Computed values

With GGA-PBEsol, we obtain for HfTiN2 (#123) a mean density of states in a window of roughly ±0.2 eV centred on EF of 0.400 states/eV per atom and a mean Fermi speed of 7.478 10⁵ m/s.

With Stillinger-Weber (force field), we obtain for HgZnTe2 (#156) (ε_biax = +0.75% in the (0001) plane) a mean atomic volume of 31.1 Å^3/atom.

Calculations on AgCuSn (#107) with r2SCAN+SOC yield a calculated band gap of 0.00 eV.

Calculations on Zr4S5TeSe2 (#8) with PET-MAD-S 1.6 (machine-learned potential) yield an incompressibility of 41 GPa.

Calculations on SnZrGe2Se8 (#25) (at a pressure of 8 GPa) with PBE+D3(BJ) yield a mean atomic volume of 20.7 Å^3/atom.

With PBE+D3(BJ), we obtain for TiMoS4 (P-6m2) a ΔEf of -1.12 eV atom⁻¹.

With SevenNet-0 (machine-learned potential), we obtain for Ba2HfZrO6 (Fm-3m) a mean atomic volume of 15.1 Å^3/atom.

With GGA-PBEsol, we obtain for GaAl6Sb7 (#119) (ε_biax = -0.5% in the (001) plane) a calculated band gap of 0.94 eV.

Calculations on scheelite-type ZrSiO4 (ε_biax = +1% in the (100) plane) with GGA-PBEsol (remark: doubtful) yield an average electron effective mass of 3.38 m0.

Calculations on ScBa2NbO6 (#123) (ε_biax = +1.5% in the (001) plane) with GGA-PBEsol yield a lattice strain perpendicular to the (001) planes of -0.882 %.

Calculations on Hf3MoN4 (#31) (+2.4% uniaxial deformation along [001], cell otherwise fixed) with GGA-PBE yield a mean density of states in a window of roughly ±0.4 eV centred on EF of 0.394 states/eV per atom.

With r2SCAN meta-GGA, we obtain for Mg2CdZnS4 (#156) an average electron effective mass of 0.23 m0.

With rev-vdW-DF2, we obtain for Mn2Sb2Te5 (#164) a total magnetic moment per atom of 1.08 Bohr magnetons per atom.

Calculations on Zn2GeSiN4 (#7) with r2SCAN+D3(BJ) yield a hole effective mass (harmonic mean over directions) of 1.059 m0.

Calculations on ZrTiO4 (#11) (ε_biax = +0.75% in the (100) plane) with SevenNet-l3i5 (machine-learned potential) yield a mean atomic volume of 11.5 Å^3/atom.

Calculations on Ge3Si3N8 (#5) with PET-OMat-S+D3(BJ) (machine-learned potential) yield a Hill shear modulus of 126.8 GPa and a VRH Young's modulus of 320.0 GPa.

With PET-OMat-S (machine-learned potential), we obtain for Ni2GeSi (#26) (-3.6% [100] uniaxial strain) a mean atomic volume of 12.8 Å^3/atom.

With GGA-PBEsol, we obtain for CdZnSSe (#156) (-1.6% [0001] uniaxial strain) a mean transverse strain ε_trans of 0.527 %.

With GFN1-xTB (tight binding), we obtain for GeSi5 (#119) (ε_biax = -0.5% in the (110) plane) a mean atomic volume of 22.2 Å^3/atom.

With LAK, we obtain for Ti2MoS2Se4 (#156) a mean density of states in a window of roughly ±0.2 eV centred on EF of 0.260 states/eV per atom.

With GGA-PBE, we obtain for HfSnO4 (Cmmm) (-0.8% biaxial strain in the (100) plane) a strain energy of 2.784 meV atom⁻¹ and an average in-plane stress (tensile positive) of -4.157 GPa.

In experiments on GaSe (P-6m2), a = 3.743 Å (ε). In experiments on GaSe (hexagonal, P63/mmc), the density is 5.03 g/cm³. With PBE+D3(BJ), we obtain for ε-GaSe an a-axis lattice constant of 3.773 angstrom, a c of 15.84 angstrom, a density ρ of 5.056 g/cm³, a mean NN distance of 2.460 angstrom, a shortest Se–X distance (X in the first shell) of 2.476 angstrom and a longest Se bond length in the first coordination shell of 2.477 angstrom.

With PBE+D3(BJ), we obtain for TaW3S6Te2 (#156) (+1.5% [1-100] uniaxial strain) a mean transverse strain ε_trans of -0.369 %.

With PW91, we obtain for K4SnTe4 (#215) a mean atomic volume of 42.8 Å^3/atom.

Calculations on PdCoOS (R3m) with LAK yield a mean Fermi speed of 5.216 10⁵ m/s.

With GLLB-SC, we obtain for Sc2InN3 (#12) (applied [010]–[001] shear of +3.6%) a calculated band gap of 3.16 eV.

With HSE06 hybrid DFT, we obtain for TiGeO4 (Pmmm) (-1% uniaxial strain along [100]) a calculated band gap of 3.03 eV.

As measured, SnMnO3 (R-3) has a = 5.359, c = 14.505 Å (diffraction). Calculations on ilmenite-type SnMnO3 (R-3) with GGA-PBEsol yield an a-axis lattice constant of 5.357 angstrom, a c of 14.40 angstrom, a density ρ of 6.170 g/cm³, a mean NN distance of 2.062 angstrom, a shortest Mn–X distance (X in the first shell) of 2.091 angstrom and a longest Mn bond length in the first coordination shell of 2.308 angstrom.

Calculations on BaSrTi2O6 (#107) (ε_biax = +2.4% in the (001) plane) with MACE-MPA-0 (machine-learned potential) yield a strain energy of 12.40 meV atom⁻¹ and an average in-plane stress (tensile positive) of 6.326 GPa.

With revPBE, we obtain for SrMgS2 (#166) an average electron effective mass of 0.44 m0.

Calculations on PtGa2 (#225) (in the PtSn2 lattice) with GGA-PBEsol yield a mean density of states in a window of roughly ±0.2 eV centred on EF of 0.450 states/eV per atom, a mean Fermi speed of 8.041 10⁵ m/s, a Hill shear modulus of 16.05 GPa, a VRH Young's modulus of 37.27 GPa, a C11 of 42.57 GPa and a C12 of 6.19 GPa.

Calculations on GaAl5PAs5 (P3m1) (-2.25% biaxial strain in the (0001) plane) with GFN1-xTB (tight binding) yield a mean atomic volume of 16.8 Å^3/atom.